Computed values

Formula; Symmetry; System; Functional; Remark; Result; lab value
orthorhombic CdB4Sn; Pmmm, orthorhombic; -; r2SCAN meta-GGA; doubtful; lattice constant b 4.101 Å; -
orthorhombic FePI; Pmn21, orthorhombic; uniaxial [010] strain of -2%; GGA-PBEsol; doubtful; "lattice constant b 5.002 Å; shortest distance from I to its first shell of neighbours 2.557 Å; longest distance from I to its first shell of neighbours 2.810 Å"; -
orthorhombic ordered Ta0.5Nb0.5WO4; Cmm2, orthorhombic; under biaxial strain of +1% in the (010) plane; r2SCAN meta-GGA; doubtful: the cells may differ in a second way, such as a distortion that only some of them made, so their differences needn't come from the stated change; "lattice constant b 6.915 Å; density 9.136 g/cm³; mean distance to the nearest neighbour 2.000 Å; shortest distance from O to its first shell of neighbours 1.930 Å; longest distance from O to its first shell of neighbours 2.152 Å; strain normal to the (010) plane -0.996 %"; -
monoclinic ordered MnS0.5Te0.5; Pm, monoclinic; uniaxial [100] strain of +1.5%; GGA-PBEsol; -; "lattice constant b 4.008 Å; lattice constant c 6.978 Å; density 5.114 g/cm³; mean distance to the nearest neighbour 2.371 Å; shortest distance from Mn to its first shell of neighbours 2.268 Å; longest distance from Mn to its first shell of neighbours 2.329 Å"; -
orthorhombic PtMnO4; Cmmm, orthorhombic; -; GGA-PBE; doubtful; lattice constant b 6.376 Å; -
orthorhombic GaB3N4; Imm2, orthorhombic; pressurized to 3 GPa; r2SCAN+rVV10; doubtful: two programs disagree under rev-vdW-DF2; lattice constant b 12.42 Å; -
orthorhombic indium(I) chloride (InCl); Cmcm, orthorhombic; -; r2SCAN meta-GGA; doubtful; lattice constant b 12.34 Å; -
NaFeF3; Cmcm; no spin; GGA-PBEsol; -; "lattice constant b 9.745 Å; lattice constant c 7.165 Å; density 4.308 g/cm³; mean distance to the nearest neighbour 2.011 Å"; NaFeF3 (Cmcm): a = 3.138, b = 10.209, c = 7.459 Å (on the paper's own axes)
beta-manganese pyrovanadate; C2/m, monoclinic; under biaxial strain of +2% in the (100) plane; r2SCAN meta-GGA; -; "lattice constant b 8.895 Å; lattice constant c 5.110 Å; density 3.863 g/cm³; mean distance to the nearest neighbour 1.804 Å; shortest distance from Mn to its first shell of neighbours 2.068 Å"; "Mn2V2O7 (beta, monoclinic, C2/m): a = 6.713, b = 8.725, c = 4.969 Å (diffraction, on the paper's own axes); unstrained Mn2V2O7 (thortveitite type, C2/m): density = 3.8 g/cm³ (X-ray)"
orthorhombic Co3Au3Sn2; Amm2, orthorhombic; -; GGA-PBEsol; -; "lattice constant b 5.650 Å; density 12.93 g/cm³; mean distance to the nearest neighbour 2.598 Å"; -
monoclinic AgCuO2; C2/m, monoclinic; under biaxial strain of -2% in the (001) plane; GGA-PBE; -; "lattice constant b 2.765 Å; lattice constant c 6.016 Å; density 6.540 g/cm³; mean distance to the nearest neighbour 1.927 Å; shortest distance from O to its first shell of neighbours 1.861 Å; longest distance from O to its first shell of neighbours 1.861 Å"; AgCuO2 (C2/m): a = 6.076, b = 2.809, c = 5.873 Å (neutron powder diffraction, on the paper's own axes)
monoclinic AgGaSSe; Pm, monoclinic; under biaxial strain of -0.75% in the (010) plane; PBE+D3(BJ); -; "lattice constant b 3.812 Å; lattice constant c 10.33 Å; density 6.383 g/cm³; mean distance to the nearest neighbour 2.528 Å; shortest distance from Ag to its first shell of neighbours 2.506 Å; strain normal to the (010) plane 0.696 %"; -
Br2Cl3F3; Cm; -; PBE+D3(BJ); doubtful; lattice constant b 6.629 Å; -
orthorhombic silica (SiO2); Pna21, orthorhombic; uniaxial [001] strain of +3.6%; GGA-PBEsol; doubtful; lattice constant b 7.026 Å; -
AlPS2Te2; C2; -1.5% biaxial strain in the (001) plane; PBE+D3(BJ); doubtful; lattice constant b 9.344 Å; -